DFT results

Q: What does GGA-PBEsol give for dimagnesium plumbide (Fm-3m)?
A: The volume is 27 Å³ per atom.
In experiments on it, the volume is 26.62 Å³/atom (diffraction).

Task: estimate the MACE-MPA-0 (machine-learned potential) result for In6PAs5 (P3m1).
Answer: bulk modulus 55 GPa

Task: estimate the GGA-PBEsol result for B2 nickel monoaluminide (Pm-3m).
Answer: volume 12 Å³ per atom
Experimentally, it has a volume of 11.96 Å³/atom (diffraction).

Task: estimate the PBE+D3(BJ) result for SiS2 (P21/c).
Answer: static relative permittivity 6